compound  space group  system  experiment  theory  calculated band gap [eV]
Be (beryllium)  P6₃/mmc, hexagonal  (11-20) slab, 6.8-Å-thick slab  bulk Be (P63/mmc): band gap 0 eV (a metal, no gap)  PBE  0.00